Computed values

At the LDA level, a (100) film of Al2BP3 (about 7 Å thick (on the ordered crystal's own axes), with Sb for the outermost P) shows a computed minimum direct energy gap of 0.146 eV.
At the r²SCAN level, Rb4Au2O (space group C2/m) shows a formation enthalpy of -0.63 eV/atom.
At the GGA-PBEsol level, a K2NiF4-type distrontium titanate(100) slab (thickness t = 5.8 Å) shows an E_vac − E_VBM of 3.90 eV.
At the HSE06+SOC level, a neutral Zr antisite on the Na site in NaAu3ZrTe4 (space group P-43m) (cell size N_atoms = 36) shows a max. abs. orbital moment on a single atom of 0.100 μ_B.
According to LDA, a Ru-on-Ti substitution in 1T-titanium disulphide (space group P-3m1) (1 out of 9) (remark: doubtful: it includes the strain energy of another functional's geometry) has a substitution energy of 3.35 eV.
At the GGA-PBEsol level, Se substituting for F (site 1 of 3) in Na3ScF6 (space group P21/c) (1 in 24) shows a net spin magnetization integrated over the cell of 1 μ_B and a largest local magnetic moment (spin contribution) of 0.605 μ_B.
At the HSE level, a CsAgSe4(010) slab (space group P212121) (thickness t = 8.9 Å) (remark: doubtful: the cell's symmetry or starting geometry may have kept it from a lower structure) shows a computed minimum direct energy gap of 1.010 eV. Measurements on bulk CsAgSe4 (P212121) find a band gap of 1.63 eV (optical diffuse reflectance).
According to GGA-PBEsol, the neutral Ag vacancy in BaMgAg (space group P4/nmm) (24-atom supercell, referenced to the pure elements) has an energy of formation of 0.87 eV.